{"compound": "Mo4VW8", "space_group": "R-3m", "method": "DFT-PBEsol", "atomic volume [Å³ per atom]": 15.4}
{"compound": "chalcopyrite As2CdSi", "space_group": "I-42d", "system": "Se_Cd center, 1-in-10 replacement", "experiment": "undoped As2CdSi (I-42d): band gap = 1.6 eV", "method": "DD-PBE0", "computed maximum bandgap in the neighbourhood of the Fermi energy [eV]": 1.162, "computed HOMO-LUMO energy gap ΔEHL [eV]": 1.162}
{"compound": "Au2Sn", "space_group": "I4/mmm", "method": "r2SCAN+SOC", "remark": "doubtful: it includes the strain energy of another functional's geometry", "E_form [eV per atom]": -0.03}
{"compound": "Cu3SiTe4", "space_group": "I-42m", "system": "Co_Cu center (site 2 of 2), 1-in-12 replacement", "method": "DFT (LDA)", "remark": "doubtful: it includes the strain energy of another functional's geometry", "substitutional energy [eV]": 0.79}
{"compound": "HfZrBiSb", "space_group": "P-3m1", "system": "Ge substituting for Sb (next to 6 Zr), 1 in 8", "method": "r2SCAN+SOC", "remark": "doubtful: it includes the strain energy of another functional's geometry", "substitutional energy [eV]": -0.69}
{"compound": "ordered InP0.2As0.2Sb0.6", "space_group": "Imm2", "system": "(010) surface, thickness t = 4.5 Å", "method": "r2SCAN+SOC", "remark": "doubtful: it includes the strain energy of another functional's geometry", "surface energy σ [J/m²]": 0.41}
{"compound": "CuAgMnSiS4", "space_group": "I-4", "method": "DFT-PBEsol", "bulk modulus [GPa]": 79}
{"compound": "portlandite CaH2O2", "system": "V_O[0] center, 45-atom cell, chemical potentials of the pure elements", "method": "r2SCAN+D3(BJ)", "energy of formation [eV]": 4.32}
{"compound": "B2FeW2", "space_group": "P4/mbm", "method": "SevenNet-l3i5 (machine-learned potential)", "atomic volume [Å³ per atom]": 10.5}
{"compound": "FeLiO3", "space_group": "Pnna", "system": "(100) surface, thickness t = 7.1 Å", "method": "DFT (r2SCAN)", "remark": "not the ground state", "average nearest-neighbor distance [Å]": 1.786, "vertical distance between the film's topmost and bottommost nuclei [Å]": 6.508, "minimum interatomic distance [Å]": 1.668}
{"compound": "In2Ga3AsSb4", "space_group": "R3m", "system": "(11-20) surface, 4.4 Å film", "method": "HSEsol", "computed energy gap [eV]": 1.64}
{"compound": "Al3PdSr", "space_group": "I4mm", "method": "r2SCAN+rVV10", "atomic volume [Å³ per atom]": 20.7}
{"compound": "Au3In", "space_group": "Pmmn", "method": "DFT (r2SCAN)", "electronic density of states near the Fermi level (within about 0.4 eV) [states/eV per atom]": 0.319}
{"compound": "Ag3Zn4Al4", "space_group": "P-1", "system": "(100) surface, 4.7 Å film", "method": "PET-OMAD-S (machine-learned potential)", "surface energy σ [J/m²]": 1.05}
{"compound": "IrRh2Co3Ni2", "space_group": "C2/m", "method": "MACE-MPA-0 (machine-learned potential)", "E_form [eV per atom]": 0.05}
{"compound": "Ag3Pd", "space_group": "P63/mmc", "system": "(0001) surface, thickness t = 11.6 Å", "method": "DFT (r2SCAN)", "average nearest-neighbor distance [Å]": 2.826, "vertical distance between the film's topmost and bottommost nuclei [Å]": 9.367, "minimum interatomic distance [Å]": 2.795}
{"compound": "O6SeW", "space_group": "R-3", "method": "hybrid DFT (HSE06)", "computed energy gap [eV]": 2.74}
{"compound": "CuC2N3", "space_group": "Cmcm", "system": "Pt substituting for Cu, 1 in 6", "method": "rev-vdW-DF2", "remark": "doubtful: the moment doesn't fit the electron count, so bands are partly filled on this k-mesh", "net spin magnetisation per cell [Bohr magnetons]": 0.875, "largest atomic spin magnetic moment [Bohr magnetons]": 0.343}
{"compound": "BeHgS2", "space_group": "Pmn21", "system": "(010) surface, thickness t = 15.3 Å", "method": "hybrid DFT (HSE06)", "computed smallest direct gap [eV]": 2.141}
{"compound": "AlCo2Mn", "space_group": "Fm-3m", "system": "Ga_Mn center, 1-in-8 replacement", "method": "DFT (r2SCAN)", "unit-cell edge length a [Å]": 5.682, "average of the 8 shortest interatomic distances from the doping site [Å]": 2.442, "relative change in volume per atom [%]": 1.101}
{"compound": "CuC4NH3I", "space_group": "P-1", "system": "isolated sheet, 1L", "experiment": "bulk CuC4NH3I (P-1): band gap = 2.28 eV (powder, diffuse reflectance)", "method": "r2SCAN+D3(BJ)", "computed energy gap [eV]": 0.79}
{"compound": "PtSSe3Te", "space_group": "P1", "method": "hybrid DFT (HSE06)", "remark": "doubtful: it includes the strain energy of another functional's geometry", "formation energy referenced to the C2/m phases of PtTeSe4 and PtTeS4 [meV atom⁻¹]": 1.184}
{"compound": "CrNTi", "space_group": "P4/nmm", "system": "(100) surface, thickness t = 7.3 Å", "method": "DFT (r2SCAN)", "remark": "doubtful: it includes the strain energy of another functional's geometry", "surface energy σ [J/m²]": 2.74}
{"compound": "ordered Mg0.2Cd0.2Zn0.6Te", "system": "(010)-oriented film, about 9 Å thick, orientation given in the ordered crystal's axes, with selenium in place of the outermost tellurium", "method": "HISS", "computed energy gap [eV]": 2.85}